First-principles data

## B6P [R-3m], at 1.5 GPa
DFT-PBE results
volume: 9 Å^3/atom

## MgO5Sn2 [Cmcm]
SevenNet-l3i5 (machine-learned potential) results
volume: 14 Å^3/atom

## monoclinic BaBiO3 [C2/m], (100)-plane biaxial strain: +2%
r2SCAN+D4 results
volume: 17 Å^3/atom
measured: unstrained BaBiO3 (C2/m): volume = 16.42 Å³/atom (diffraction)

## Li3N [P6/mmm]
DFT-PBE results
volume: 11 Å^3/atom
measured: volume = 11.36 Å³/atom (diffraction)

## In3GaSe4 [P3m1]
PBE+D3(BJ) results
volume: 28 Å^3/atom

## SrCaTi2O6 [Imm2]
DFT-PBE results
volume: 12 Å^3/atom

## BrCsF [I4/mmm], (001)-plane biaxial strain: -0.75%
PET-OMAD-S (machine-learned potential) results
volume: 29 Å^3/atom

## chalcopyrite CuGaSe2 [I-42d], (001)-plane biaxial strain: +0.8%
PET-OMAD-S (machine-learned potential) results
volume: 22 Å^3/atom
measured: unstrained CuGaSe2 (I-42d): volume = 21.76 Å³/atom (293 K, diffraction)

## O8Ti3V [P-4m2], 5 GPa
PET-OMat-S (machine-learned potential) results
volume: 11 Å^3/atom

## C6Si3Ta2W [P3m1]
PET-OMAD-S (machine-learned potential) results
volume: 12 Å^3/atom

## GaPRu2 [P2_1]
MACE-MPA-0 (machine-learned potential) results
volume: 14 Å^3/atom

## F4IP [P4/nmm]
DFT-PBE results
volume: 22 Å^3/atom

## CdSnNAs [R3m]
DFT-PBEsol results
volume: 21 Å^3/atom

## MgO [P4_2/mnm]
DFT (LDA) results
volume: 12 Å^3/atom
measured: MgO (Fm-3m): volume = 9.35 Å³/atom (300 K, diffraction)

## CoHfNiSi2 [I-4m2], -1% [110] uniaxial strain
DFT-PBEsol results
volume: 13 Å^3/atom

## C3Cr2Nb [P-3m1]
SevenNet-0 (machine-learned potential) results
volume: 9 Å^3/atom

## MgZnO2 [Cm]
MACE-MPA-0+D3(BJ) (machine-learned potential) results
volume: 12 Å^3/atom

## IrNiRu2Si8 [R3m], 5 GPa
PET-OMAD-S (machine-learned potential) results
volume: 14 Å^3/atom

## rhombohedral graphite (C) [R-3m], initial space group R-3m, form 1
optB88-vdW results
volume: 9 Å^3/atom
measured: volume = 8.74 Å³/atom (diffraction)

## NiPRe [P-62m]
PET-OMat-S (machine-learned potential) results
volume: 12 Å^3/atom

## ordered Ta0.5Nb0.5N [P-6]
DFT-PBE results
volume: 12 Å^3/atom

## Sr5Al9 [R-3m]
PET-OMAD-S (machine-learned potential) results
volume: 25 Å^3/atom
measured: volume = 25.47 Å³/atom (diffraction)

## GeTi [F-43m]
DFT-PBEsol results
volume: 24 Å^3/atom

## SnSe2 [Ibam], +1% uniaxial strain along [100]
DFT (LDA) results
volume: 29 Å^3/atom
measured: unstrained SnSe2 (P-3m1): volume = 25.64 Å³/atom (diffraction)